* Ba₂Li in I4/mcm: HSE DOS within ~0.2 eV of EF 1.271 states/eV per atom, Voigt–Reuss–Hill shear modulus 4.62 GPa, Young's modulus (Voigt–Reuss–Hill average) 11.74 GPa, elastic modulus C11 14.21 GPa, elastic modulus C12 6.16 GPa, elastic modulus C13 5.88 GPa
* RuO2 in P42/mnm: GGA-PBEsol DOS within ~0.2 eV of EF 0.586 states/eV per atom, orientationally averaged unscreened plasma frequency 3.624 eV, ab-plane unscreened plasma frequency 3.606 eV, intraband plasma energy for polarisation parallel to the c axis 3.659 eV, bulk resistivity × MFP, directional mean 11.72 10⁻¹⁶ Ω m², in-plane ρλ product 12.09 10⁻¹⁶ Ω m² [expt.: plasma energy = 5.22 eV (Drude term of Drude-Lorentz fit, bulk), plasma energy = 3.16 eV (in the basal plane, reflectivity)]
* CaMn₂Si₂N in I4/mmm: LDA (remark: not the ground state) DOS within ~0.2 eV of EF 0.672 states/eV per atom, degree of spin polarisation around EF 21.67 %, largest atomic spin magnetic moment 1.202 μB
* Hf₂TlN in P6₃/mmc: r2SCAN+SOC DOS within ~0.2 eV of EF 0.370 states/eV per atom
* Ni₂Cu₂Al in I4/mmm, +2% biaxial strain in (001), no Poisson relaxation: OFR2 DOS within ~0.2 eV of EF 0.460 states/eV per atom
* NbRuIrCo in Pmmm, under biaxial strain of +1.6% in the (001) plane: HSE DOS within ~0.2 eV of EF 0.475 states/eV per atom, Fermi-surface average of vF 5.834 10⁵ m/s, strain energy per atom 11.22 meV per atom, mean in-plane stress σ∥ (positive = tensile) 8.074 GPa
* PtB in P-3m1: r²SCAN DOS within ~0.2 eV of EF 0.089 states/eV per atom, Voigt–Reuss–Hill shear modulus 74.47 GPa, Young's modulus (Voigt–Reuss–Hill average) 200.0 GPa, elastic modulus C11 289.4 GPa, elastic modulus C12 172.3 GPa, elastic modulus C13 141.7 GPa
* La₂Cu₂I in P6̄m2, using the La₂Ni₂I cell parameters: HSE DOS within ~0.2 eV of EF 0.620 states/eV per atom
* CrAsS4 in C2/m: r2SCAN+rVV10 DOS within ~0.2 eV of EF 0.375 states/eV per atom, degree of spin polarisation around EF 57.00 %, largest atomic spin magnetic moment 2.644 μB
* Ba₄LiZn in P4/mmm: r2SCAN+SOC DOS within ~0.2 eV of EF 1.176 states/eV per atom
* Mg₆RhAg in I4/mmm: r²SCAN DOS within ~0.2 eV of EF 0.323 states/eV per atom
* ScNbMoGa in P4mm: r²SCAN DOS within ~0.2 eV of EF 0.650 states/eV per atom, Fermi-surface average of vF 3.361 10⁵ m/s
* NbSi4C5 in P3m1: vdW-DF-cx DOS within ~0.2 eV of EF 0.324 states/eV per atom
* ZrTa2Si2 in P4/mbm: WC DOS within ~0.2 eV of EF 0.249 states/eV per atom
* Pt₃Au₅ in R3̄m: HSE (remark: doubtful) DOS within ~0.2 eV of EF 0.335 states/eV per atom
* BaAuZn₂Sn in I4mm: GGA-PBEsol DOS within ~0.2 eV of EF 0.400 states/eV per atom, Voigt–Reuss–Hill shear modulus 24.99 GPa, Young's modulus (Voigt–Reuss–Hill average) 66.15 GPa, elastic modulus C11 109.6 GPa, elastic modulus C12 23.49 GPa, elastic modulus C13 51.98 GPa